Computed values

formula; space group; system; method; remark; result; experiment
orthorhombic Ge3Nb3N4O6; Amm2; on the lattice of Zr3Nb3N4O6; DFT-PBEsol; -; density of states within about 0.4 eV of the Fermi level 0.407 states/eV per atom; -
trigonal In3Ga5Se5S3; P3m1; +1.5% biaxial strain in the (0001) plane; r2SCAN+D3(BJ); -; "lattice constant a 3.847 Å; lattice constant c 32.00 Å; density 4.794 g/cm³; mean distance to the nearest neighbour 2.489 Å; shortest distance from In to its first shell of neighbours 2.515 Å; longest distance from In to its first shell of neighbours 2.789 Å"; -
orthorhombic C12H4N4S3; Pna21; at 3 GPa; rVV10; -; volume 11 Å³/atom; C12H4N4S3 (Pna21) at ambient pressure: volume 12.41 Å³/atom (173 K, diffraction)
triclinic PN2F5; P1; -; SCAN+rVV10; doubtful; mean electron effective mass 2.69 m_e; -
rhombohedral Rh3Cu2; R-3m; -; TM; -; density of states within about 0.2 eV of the Fermi level 1.069 states/eV per atom; -
tetragonal WPtNi6; P4/mmm; -; EAM (force field); -; lowest optical phonon at the zone centre (negative if imaginary) 106.2 cm⁻¹; -
monoclinic BaCuIn; C2/m; -; PET-OMat-S (machine-learned potential); -; "shear modulus (Hill average) 16.02 GPa; Young's modulus (Hill average) 41.25 GPa; Poisson's ratio (Hill average) 0.288; longitudinal speed of sound in a polycrystal 3.000 km/s; transverse speed of sound in a polycrystal 1.638 km/s; elastic Debye temperature 176.5 K"; -
MgZnSnAl2; I4mm; -; DFT-PBEsol; without LO-TO splitting; highest zone-center phonon frequency 290 cm-1; -
CaCdTi4O8; Amm2; -; r2SCAN+D3(BJ); -; density of states within about 0.4 eV of the Fermi level 0.407 states/eV per atom; -
wurtzite CdS; P63mc; -; GW (G0W0@PBE); -; calculated smallest direct gap 2.040 eV; band gap 2.4 eV (bulk)
monoclinic Pt7In3; C2/m; -; SevenNet-0 (machine-learned potential); -; "shear modulus (Hill average) 30.93 GPa; Young's modulus (Hill average) 87.78 GPa; Poisson's ratio (Hill average) 0.419; longitudinal speed of sound in a polycrystal 3.645 km/s; transverse speed of sound in a polycrystal 1.362 km/s; elastic Debye temperature 178.9 K"; -
orthorhombic AgPSe; Pnma; -; DFT-HSE06; -; density of states within about 0.4 eV of the Fermi level 0.061 states/eV per atom; -
hexagonal CoNiAg2; P-6m2; -; DFT-r2SCAN; doubtful: it includes the strain energy of another functional's geometry; formation energy 0.4 eV/atom; -
tetragonal MnCo3; P4/mmm; -; DFT-r2SCAN; -; "density of states within about 0.2 eV of the Fermi level 0.823 states/eV per atom; spin polarisation near the Fermi level -49.59 %; largest spin moment on one atom 3.382 μB"; Co0.75Mn0.25 (alloy, Fm-3m): ordered moment 0.6 μB (for Co, average moment)
tetragonal CsBaTeF; P4/nmm; -; AM05; doubtful: it includes the strain energy of another functional's geometry; formation energy -2.1 eV/atom; -
rhombohedral GeI3; R-3; +1.5% biaxial strain in the (10-10) plane; rev-vdW-DF2; -; calculated band gap 1.5 eV; -
A15 Nb3Ir; -; +1.2% biaxial strain in the (111) plane; DFT-r2SCAN; -; volume 17 Å³/atom; unstrained Nb3Ir (Pm-3n): volume 16.89 Å³/atom (diffraction)
tetragonal Co4AgAl5; P4/mmm; -; DFT-r2SCAN; -; "transverse speed of sound in a polycrystal 3.689 km/s; elastic Debye temperature 529.1 K"; -
PtAuSb2; P-3m1; -; DFT-PBEsol; -; formation energy -0.3 eV/atom; -
orthorhombic Ti4NbW3Cu4; Amm2; -; DFT-PBEsol; -; calculated band gap 0.0 eV; -
triclinic C2H8ClNOGe; P-1; at 3 GPa; DFT (LDA); -; mean electron effective mass 1.13 m_e; -
orthorhombic AgMnTiS4; Imma; +1.5% biaxial strain in the (001) plane; DFT-HSE06; -; largest spin moment on one atom 4.010 μB; -
Cd2Hg2STe3; P3m1; +0.5% biaxial strain in the (0001) plane; DFT-HSE06; -; "calculated smallest direct gap 0.260 eV; energy relative to the unstrained cell 0.374 meV/atom; mean in-plane stress, positive in tension 0.363 GPa"; -
MgHgZn2S4; I-42m; -; GLLB-SC; -; mean electron effective mass 0.22 m_e; -